Calculated properties

PtS2 (space group R-3m); r²SCAN+rVV10 and r²SCAN; ⟨ħω_LO⟩: 41 meV
barite-type KClO₄; r2SCAN; constant-volume specific heat capacity at 298 K: 0.736 kJ/(kg K)
PrYbS₃ (space group Cmcm), 600 K; r2SCAN (remark: metallic, and in good metals electrons carry most of the heat; the lattice part leaves out scattering by electrons, so may be too high); κL along a in a single 100 nm grain: 1.7 W/mK; lattice thermal conductivity along the b axis within a single 100 nm grain: 0.80 W/mK; c-axis lattice thermal conductivity of a single 100 nm grain: 0.88 W/mK
YAgCr₂O₈ (space group I4̄); r2SCAN (remark: signs depend on the cell's orientation); linear electro-optic coefficient r51: 3.08 pm/V; linear electro-optic coefficient r13: 1.54 pm/V; linear electro-optic coefficient r63: 0.75 pm/V; linear electro-optic coefficient r41: 0.04 pm/V
HgCrO4 (space group Cmcm), electrons; r²SCAN+SOC; Seebeck coefficient (1e+18 cm⁻³ doping, 600 K): -688 μV K⁻¹; Seebeck coefficient (1e+19 cm⁻³ doping, 600 K): -490 μV K⁻¹; Seebeck coefficient (1e+20 cm⁻³ doping, 600 K): -294 μV K⁻¹; Seebeck coefficient (1e+21 cm⁻³ doping, 600 K): -124 μV K⁻¹
α-ZrW₂O₈; r2SCAN (remark: without LO-TO splitting); ω_max(Γ): 1036 cm⁻¹; vs experiment: highest zone-centre phonon 1030 cm⁻¹ (powder, 298 K, Raman)
Sr₂MnNbO₆ (space group I4/mmm); r²SCAN+U (remark: has imaginary modes; without LO-TO splitting); ω_max(Γ): 850 cm⁻¹
WMo2Se6 (space group P-6m2); r²SCAN+rVV10; ΔEf: -0.70 eV atom⁻¹
Th₂B₂C₃ (space group Pnnm), p-type conduction; r²SCAN+SOC (remark: The undoped crystal's own electrons and holes change the coefficient by 10 μV/K or more up to 10²¹ per cm³ at 300 K, up to 10²¹ at 600 K and up to 10²¹ at 900 K, and the second set's often at heavier doping and lower temperature too. Those values, of which some even have their sign reversed, hang on the overlap, and on giving electrons and holes the same relaxation time. r2SCAN can close a real gap. HSE06 gives these bands no gap); Seebeck coefficient (1e+18 cm⁻³ doping, 300 K): -18 μV K⁻¹; Seebeck coefficient (1e+19 cm⁻³ doping, 300 K): -18 μV K⁻¹; Seebeck coefficient (1e+20 cm⁻³ doping, 300 K): -19 μV K⁻¹; Seebeck coefficient (1e+21 cm⁻³ doping, 300 K): -13 μV K⁻¹
Sb₂AsSe₂ (space group C2/m), 600 K; r²SCAN+rVV10; median group velocity vg of the heat carriers in the direction of maximum thermal conductivity: 1.5 km s⁻¹; κ-weighted median phonon lifetime for transport along the most conductive direction: 4.7 ps
beta-SnB₄O₇, 600 K; r2SCAN; ω at 50% κph accumulation (100 nm grains): 286 cm⁻¹; ω at 90% κph accumulation (100 nm grains): 702 cm⁻¹
SrTiO₃ (space group P4mm), p-type conduction; HSE06+SOC; maximum power factor divided by relaxation time at room temperature: 30 ×10¹⁰ W/(m K² s); maximum power factor divided by relaxation time at 600 K: 65 ×10¹⁰ W/(m K² s); maximum power factor divided by relaxation time at 900 K: 91 ×10¹⁰ W/(m K² s)